Computed values

According to MACE-MPA-0+D3(BJ) (machine-learned potential), 1T-SnSe2 in P-3m1 (-2% biaxial strain in the (0001) plane) has a strain energy of 7.963 meV atom⁻¹ and a ⟨σ_∥⟩ (tension positive) of -2.575 GPa.

At the rSCAN level, In4GaBP6 in Cm (lattice parameters set to In4GaBAs6 values) shows a calculated direct band gap of 0.370 eV.

At the r2SCAN0 level, Rb2Mg8YLuSb8 in C2/m (ε_biax = -2% in the (001) plane) shows a calculated VBM–CBM gap of 1.50 eV.

At the PBE+D4 level, CuGaOTe in R3m (external pressure of 2 GPa) shows an electronic density of states near the Fermi level (within about 0.2 eV) of 0.392 states/eV per atom.

According to DFT (PBEsol), C3Si5 in Cm has a C-site bond length averaged over the 4 nearest neighbours of 1.887 angstrom.

According to DFT (r2SCAN), lead nickel tungstate in Fm-3m (-1% axial strain in the [001] direction) has a net spin moment of 0.20 μB per atom.

At the GFN1-xTB (tight binding) level, In5P4As in Imm2 (+1.5% uniaxial strain along [010]) shows a strain energy of 1.232 meV atom⁻¹ and a uniaxial stress (tension positive) of 0.982 GPa.

At the DFT (PBE) level, TiSnS4 in Imma (ε_biax = +1.5% in the (100) plane) shows a longest S bond length in the first coordination shell of 2.653 angstrom and an ε_⊥ (normal to the (100) plane) of -0.528 %.

At the DFT (LDA) level, a nanosheet of ZrVS4 shows a net spin moment of 0.16 μB per atom.

According to bond-order (force field), CdZnTe2 in P3m1 (-2% uniaxial strain along [11-20]) has a min. optical phonon freq. at Γ (imag. as negative) of 61.20 cm^-1.

According to EAM (force field), Co2PtPd in Pmmm has a cell volume per atom of 13.0 Å³/atom.

According to DFT (PBEsol), Fe3AuNi8 in Pmmm has a cell volume per atom of 11.2 Å³/atom.

According to MS2, a nanosheet of cobalt ditelluride has an electronic density of states near the Fermi level (within about 0.2 eV) of 0.499 states/eV per atom.

At the LDA+U level, TiWO5 in I4mm (remark: doubtful) shows a directionally averaged hole effective mass (harmonic mean) of 1.450 m₀.

At the DFT (r2SCAN) level, InAl3O6 in Cm (ε_biax = +0.8% in the (010) plane) shows a strain energy of 1.439 meV atom⁻¹ and a ⟨σ_∥⟩ (tension positive) of 2.995 GPa.

According to DFT (PBE), marcasite-type iron diselenide (+1.5% axial strain in the [001] direction) (remark: doubtful; without LO-TO splitting) has a highest phonon wavenumber at q = 0 (without LO–TO splitting) of 302 cm^-1.

At the DFT (PBEsol) level, Zn2SSe in P3m1 (ε_biax = +2% in the (0001) plane) shows a strain energy of 6.650 meV atom⁻¹ and a ⟨σ_∥⟩ (tension positive) of 2.661 GPa.

At the GFN1-xTB (tight binding) level, Bi4Te3SSe2 in Pm (-3% axial strain in the [001] direction) shows a cell volume per atom of 27.1 Å³/atom.

At the DFT (PBE) level, CaNi5 in P6/mmm shows a bulk modulus of 126 GPa.

At the PET-OMat-S (machine-learned potential) level, magnesium oxide in P42/mnm (lattice parameters set to ZnO values) shows a bulk modulus of 102 GPa. In experiments on unstrained MgO (rock salt, Fm-3m), the bulk modulus is 162.8 GPa (single crystal, 300 K, Brillouin light scattering with XRD).

At the GW (G0W0@PBE) level, In2GaAlP4 in P-4m2 shows a calculated VBM–CBM gap of 1.78 eV. Experiment gives Al0.25Ga0.25In0.5P (alloy, F-43m) a band gap of 2.25 eV (disordered alloy, at direct-indirect crossover composition).

At the rev-vdW-DF2 level, Mn2AsCl in P4mm shows a cell volume per atom of 20.3 Å³/atom.

According to DFT (r2SCAN), Pb3S2Se in P2/m (remark: doubtful) has a CBM effective mass of 0.17 m₀.

According to DFT (PBEsol), a nanosheet of tantalum diselenide (remark: without LO-TO splitting) has a highest phonon wavenumber at q = 0 (without LO–TO splitting) of 260 cm^-1.